Simulation summary

ReAl₂ in No. 194 | DFT (r2SCAN) | electronic density of states near the Fermi level (within about 0.2 eV) 0.319 states/eV per atom | Drude ħω_p (rms average over x, y and z) 3.623 eV | bare in-plane plasma frequency ωp,ab 4.145 eV | c-axis unscreened plasma energy 2.240 eV | orientationally averaged ρλ figure of merit 19.43 10⁻¹⁶ Ω m² | ρ0λ within the basal plane 15.44 10⁻¹⁶ Ω m²
AgCuAl in F-43m | DFT-PBEsol | cell parameter a 5.831 Å | ρ_calc 6.647 g/cm^3 | mean nearest-neighbour distance 2.525 Å
TiNbN in P3m1 | DFT (r2SCAN) | basal-plane ρe-ph at 300 K 39.60 uOhm cm | e-ph resistivity at 300 K (I ∥ c) 25.73 uOhm cm | EPC constant λ 0.243 | electron MFP at 300 K 9.435 nm
B1 NaBr, pressure: 2 GPa | DFT-PBEsol (remark: without LO-TO splitting) | highest phonon wavenumber at q = 0 (without LO–TO splitting) 168 1/cm; vs experimental value: NaBr (Fm-3m): highest zone-centre phonon = 135 cm⁻¹ (film, far-infrared transmission)
KLaS₂ in No. 166 | DFT-PBEsol (remark: without LO-TO splitting) | highest phonon wavenumber at q = 0 (without LO–TO splitting) 238 1/cm
Pt in No. 225, uniaxial strain ε = -2.4% along [110] | DFT (r2SCAN) | electronic density of states near the Fermi level (within about 0.2 eV) 1.686 states/eV per atom | Fermi velocity averaged over the Fermi surface 4.411 10⁵ m/s | Drude ħω_p (rms average over x, y and z) 8.975 eV | orientationally averaged ρλ figure of merit 3.701 10⁻¹⁶ Ω m² | E_strain 5.197 meV atom⁻¹ | axial stress under uniaxial loading (tensile positive) -5.300 GPa; vs experimental value: unstrained Pt (Fm-3m): plasma energy = 6.6 eV (300 K, infrared Drude fit)
face-centered cubic Pb, pressure: 4 GPa | DFT-PBEsol | incompressibility 66 GPa; vs experimental value: Pb (fcc, Fm-3m) at ambient pressure: bulk modulus = 43 GPa
tetragonal BaMoO₄, pressure: 12 GPa | DFT (LDA) | computed band gap Eg 4.05 eV; vs experimental value: BaMoO4 (I41/a): optical gap = 4.43 eV (at an unstated temperature, by optical absorption, on a single crystal)
ZnLa in No. 221 | MACE-MPA-0 (machine-learned potential) | volume 26.7 A^3/atom; vs experimental value: volume = 26.37 Å³/atom (diffraction)
InB₂N₂P in No. 156 | HSE03 | computed band gap Eg 1.05 eV
Ta₂WN₃ in No. 174 | DFT-PBEsol | ρ0λ within the basal plane 11.59 10⁻¹⁶ Ω m² | c-axis resistivity–mean free path product 15.85 10⁻¹⁶ Ω m² | ν_VRH 0.314 | vL (polycrystal) 5.964 km s⁻¹ | transverse acoustic velocity vT in polycrystalline form 3.105 km s⁻¹ | Debye temperature ΘD from the average sound velocity 464.7 K
Ni3Y2S2 in R-3m | DFT (LDA) | formation energy -0.99 eV atom⁻¹